First-principles data

formula	symmetry	case	functional	remark	computed electronic band gap [eV]	experiment
As1 Bi3 Se1 Te5	Cm	on the lattice of Bi3SbSeTe5	mBJ	-	0.80	-
rhombohedral barium titanate	R3m	-2.4% biaxial strain in the (0001) plane	GW (G0W0 from LDA)	-	3.96	BaTiO3 (P4mm): band gap = 3.3 eV (n-type)
ordered Sn0.5Si0.5C	P3m1	P3m1 order with 25% unlike pairs	r2SCAN+rVV10	-	1.47	-
ordered Sb2Se0.5Te2.5	R-3m	-1.5% biaxial strain in the (001) plane	DFT (LDA)	-	0.00	-
Ge1 Se1 Sn1 Te1	R3m	-	hybrid DFT (HSE06)	-	0.77	-
Al1 Ga1 P1 Sb1	Pmm2	-	GW (G0W0 from PBE)	doubtful: the step to a band edge, which was taken from another method's bands, may not hold here	0.93	-
rhombohedral Al4C3	R-3m	+4.5% biaxial strain in the (0001) plane, other dimensions held	DFT (PBEsol)	-	1.14	unstrained Al4C3 (R-3m): band gap = 3.0 eV (approximate value)
Pt1 S4 Zr1	C2/m	-1.6% uniaxial strain along [001]	PBE0@PBE	-	1.69	-
ordered PbS0.2Te0.8	I4/mmm	at 1.5 GPa	DFT (PBE)	-	0.41	-
SnSiO4	Cmmm	+2.4% biaxial strain in the (010) plane	LDA (VWN)	-	1.52	-
ordered Cd0.5Zn0.5Se	P3m1	-	hybrid DFT (HSE06)	-	1.79	Cd0.5Zn0.5Se (alloy, F-43m): band gap = 2.1 eV (experimental value quoted from Adachi's 2009 compilation)
ordered Ga0.75Al0.25P	R3m	at 3 GPa	PBE+D3(BJ)	-	1.47	-